Calculated properties

Formula & Symmetry & Case & experiment & Functional & Remark & Result \\
\hline
SnGeO4 & P21/c & (010) surface, 9.3 Å film & - & SCAN & - & VBM depth below vacuum 8.56 eV \\
B2 ScAg & Pm3̄m & - & - & PBE & - & theoretical energy band gap 0.00 eV \\
tetragonal WGe₂ (tungsten digermanide) & I4/mmm & (100) face, 6.6 Å slab & - & r2SCAN & - & density of electronic states g(E) within roughly 0.2 eV on either side of the Fermi level 0.726 states/eV per atom \\
monoclinic HfNbSe₄ & P2/m & atomically thin sheet, layer count 1 & - & PBE+D3(BJ) & - & work function 4.97 eV \\
(001) FeSi-type osmium monosilicide surface & P2₁3 & 4.7 Å slab & - & PW91 & - & work function 5.07 eV \\
Na3VO4 & I-42m & neutral O vacancy, under +2.4% of biaxial strain in the (001) plane, 32-atom cell, from the pure elements & - & PBEsol & - & formation energy 5.05 eV \\
(010) orthorhombic ordered Ta₀.₅Nb₀.₅As surface & Imm2 & 5.2 Å slab & - & LDA & doubtful: it includes the strain energy of another functional's geometry & surface formation energy 2.72 J/m² \\
rhombohedral BaPbSSe & R3m & - & - & rSCAN & - & harmonic average of the effective mass of holes over crystal directions 0.432 m_0 \\
monoclinic ordered GaTe₀.₂₅Se₀.₇₅ & Cm & - & - & PBE+D3(BJ) & - & harmonic average of the effective mass of holes over crystal directions 0.182 m_0 \\
Al2PAs & Cm & (010) surface, 9.9 Å film & - & r2SCAN & doubtful: it includes the strain energy of another functional's geometry & surface formation energy 0.94 J/m² \\
(010) monoclinic ordered Ga₀.₅Al₀.₅Sb surface & Cm & 8.4 Å slab & - & r2SCAN & - & density of electronic states g(E) within roughly 0.2 eV on either side of the Fermi level 0.417 states/eV per atom \\
MgZnO2 & Pmn21 & (100) surface, 9.8 Å film & - & HSE06@PBE & - & VBM depth below vacuum 7.22 eV \\
3R-tungsten disulphide & - & atomically thin sheet, 3-layer-thick film & - & PBE+D3(BJ) & - & avg. NN distance r_NN 2.409 angstrom; thickness excluding van der Waals radii 15.28 angstrom; average interlayer distance d 6.062 angstrom \\
(100) tetragonal ordered Hf₀.₅Zr₀.₅Se₂ surface & I4̄m2 & 5.3 Å slab & - & PBEsol & - & surface formation energy 0.28 J/m² \\
(112̄0) trigonal ordered Ga₀.₅Al₀.₅N surface & P3m1 & 6.3 Å slab & - & PBE0@PBE & - & electron affinity (EA) 2.98 eV \\
trigonal ordered Sn₀.₃₇₅Si₀.₆₂₅ & P3m1 & P_{Si} center (site 5 of 5), 5% P substitution & - & PBEsol & doubtful & density of electronic states g(E) within roughly 0.4 eV on either side of the Fermi level 0.213 states/eV per atom \\
(112̄0) wurtzite cadmium sulphide surface & - & 10.3 Å slab & CdS (P63mc): electron affinity = 4.5 eV (n-type) & r2SCAN+rVV10 & - & electron affinity (EA) 4.19 eV \\
(010) monoclinic Mn₂CoNiP₂ surface & P2₁/m & 3.4 Å slab & - & revPBE & - & density of electronic states g(E) within roughly 0.2 eV on either side of the Fermi level 0.658 states/eV per atom; DOS spin polarization near E_F -20.20 %; highest spin moment of any atom 3.183 μ_B \\
FeSe (iron(II) selenide) & - & atomically thin sheet & - & LDA & - & density of electronic states g(E) within roughly 0.4 eV on either side of the Fermi level 0.698 states/eV per atom \\
monoclinic SiO₂ (silicon dioxide) & Cc & (010) face, 4.4 Å slab & bulk SiO2 (P42/mnm): optical gap = 8.75 eV (single crystal, 290 K, optical absorption threshold) & PBEsol & - & theoretical smallest direct gap 5.437 eV \\
(010) orthorhombic HfSnO₄ surface & Cmmm & 3.4 Å slab & - & PBE & - & theoretical energy band gap 0.00 eV \\
monoclinic ordered GaP₀.₈As₀.₂ & Cm & - & GaP0.8As0.2 (alloy, F-43m): band gap = 2.2 eV (300 K) & HSE06 & - & theoretical energy band gap 2.02 eV \\
Ti6CN5 & P2/m & - & - & PBE & - & density of electronic states g(E) within roughly 0.4 eV on either side of the Fermi level 0.392 states/eV per atom \\
tetragonal SrO₁₀ & P4/mcc & - & - & MACE-MPA-0 (machine-learned potential) & doubtful: it includes the strain energy of another functional's geometry & formation enthalpy -0.58 eV per atom \\